Simulation summary

EAM (force field) run on NiPd2Co(110) surface (space group Pmmm), t_film = 6.4 Å finished: surface energy = 1.61 J/m2
PBE run on Ti2CoNiSi8 (space group Cmmm) finished: lattice constant a = 7.132 Å, lattice constant b = 13.92 Å, lattice constant c = 3.571 Å
HSE06@PBE run on PbSeO3 (space group P21/m), (001) surface, 19.2 Å film finished: electron affinity = 2.41 eV
r2SCAN run on Mg3P2 (space group Pn-3m), (111) surface, 3.5 Å film finished: computed band gap = 1.71 eV; vs experiment: bulk Mg3P2 (Ia-3): band gap = 1.6 eV (approximate value)
r2SCAN run on A15 triniobium germanide finished: volume = 17.0 Å³/atom; vs experiment: volume = 17.25 Å³/atom (diffraction)
r2SCAN run on B27 titanium monosilicide, germanium on the silicon site (Ge_{Si}), 1 in every 16 substituted (remark: doubtful: it includes the strain energy of another functional's geometry) finished: substitution energy = 0.39 eV
r2SCAN run on MgPbSe2(11-20) surface (space group R-3m), t_film = 4.1 Å finished: mean distance to the nearest neighbour = 2.625 Å, distance between the film's outermost nuclei = 2.024 Å, shortest distance between two atoms = 2.567 Å
PET-OMat-S (machine-learned potential) run on CuNi (space group P-6m2), iron on the nickel site (Fe_{Ni}), 1 in every 18 substituted finished: substitution energy = 0.13 eV
PBE+D3(BJ) run on VWS3Te (space group Pmn21), 2D sheet, 2 ML (remark: doubtful) finished: work function = 5.75 eV
LDA run on MoSeTe (space group P63mc), 2D sheet, 3 ML (remark: doubtful) finished: electron affinity = 5.44 eV
LDA run on MnFe(101) surface (space group P4/mmm), t_film = 15.8 Å (remark: doubtful) finished: density of states within about 0.2 eV of the Fermi level = 1.440 states/eV per atom
LDA run on CsI (caesium iodide), (110)-oriented film, with a thickness of about 10 Å finished: computed smallest direct gap = 3.401 eV
r2SCAN run on Ru2GeSi (space group P4/mmm), (110) surface, 8.3 Å film finished: work function = 4.82 eV
revPBE run on B1 indium mononitride(110) surface, t_film = 11.5 Å (remark: doubtful: it includes the strain energy of another functional's geometry) finished: surface energy = 1.26 J/m2
TPSS run on Zn3Si2GeP6 (space group P31m) (remark: doubtful: the average over energy may be far from the value at the Fermi level itself, and can even change the other way) finished: density of states within about 0.4 eV of the Fermi level = 0.185 states/eV per atom
WC run on TlGaTe2 (space group I4/mcm) finished: volume = 29.3 Å³/atom; vs experiment: volume = 30.48 Å³/atom (diffraction)
optB88-vdW run on InNiPdSb(100) surface (space group Pmn21), t_film = 3.6 Å finished: computed band gap = 0.00 eV
PBEsol run on PdPtSi2 (space group P21/m), neutral antisite palladium on the silicon sublattice (Pd_{Si}) (site 2 of 2), (010) biaxial strain ε = -3% (indexed on the ordered crystal's axes), 32 atoms per cell finished: mean outward shift of the defect site's first shell of neighbours = 0.059 Å, largest shift of a host atom = 0.280 Å
rev-vdW-DF2 run on ordered GeS0.5Se0.5 (space group Pmn21), with +2.4% equibiaxial strain parallel to (010) in the ordered crystal's frame finished: computed widest gap near the Fermi level = 1.119 eV, computed gap between filled and empty levels = 1.119 eV; vs experiment: unstrained GeS0.5Se0.5 (alloy, Pnma): band gap = 1.38 eV (polarised absorption and photoreflectance)
PBEsol run on NiPdSi2(010) surface (space group Pmn21), t_film = 10.7 Å finished: mean distance to the nearest neighbour = 2.327 Å, distance between the film's outermost nuclei = 9.497 Å, shortest distance between two atoms = 2.247 Å
r²SCAN+rVV10 run on Sn3SSe5 (space group P3m1), neutral vacant sulfur site (Va_{S}), 36-site supercell finished: computed widest gap near the Fermi level = 0.534 eV, computed gap between filled and empty levels = 0.534 eV; vs experiment: undoped Sn3SSe5 (alloy, P-3m1): optical gap = 1.41 eV (300 K, piezoreflectance)
PBE+D3(BJ) run on Bi2ZnSe4 (space group R-3m), 2D sheet, 1 layer thick finished: mean distance to the nearest neighbour = 2.773 Å, height between the outermost atoms = 10.01 Å, lattice constant a = 4.024 Å
PBE run on Al3YN4(010) surface (space group Cm), t_film = 8.2 Å finished: surface energy = 1.19 J/m2
r2SCAN run on BAlSb2(11-20) surface (space group R3m), t_film = 6.1 Å finished: work function = 4.10 eV
PBEsol run on CuScSi (space group P31m), hafnium on the scandium site (Hf_{Sc}), 1 in every 9 substituted finished: density of states within about 0.4 eV of the Fermi level = 0.255 states/eV per atom
PBEsol run on ZnAl2O4 (zinc aluminate) (space group I41/amd), lead on the aluminum site (Pb_{Al}), 1 in every 8 substituted (remark: doubtful: it includes the strain energy of another functional's geometry) finished: substitution energy = 7.78 eV
LDA run on GaMo2C MAX phase (space group P63/mmc), neutral vacant carbon site (Va_{C}), 32-site supercell finished: density of states within about 0.4 eV of the Fermi level = 0.535 states/eV per atom
r2SCAN run on Ni3Tc (space group Pm-3m) (remark: doubtful) finished: volume = 11.7 Å³/atom
PBE run on Ti2CoAl3 (space group P4mm), (110) surface, 8.2 Å film (remark: doubtful: it includes the strain energy of another functional's geometry) finished: surface energy = 1.67 J/m2
PBE run on rhombohedral elemental antimony(10-11) surface, t_film = 3.6 Å finished: ionization energy = 4.86 eV
PBEsol run on SnCu2Au(100) surface (space group Ama2), t_film = 4.3 Å finished: work function = 4.60 eV
LDA run on TiGeO4(010) surface (space group Cmmm), t_film = 12.9 Å (remark: doubtful: it includes the strain energy of another functional's geometry) finished: surface energy = 1.20 J/m2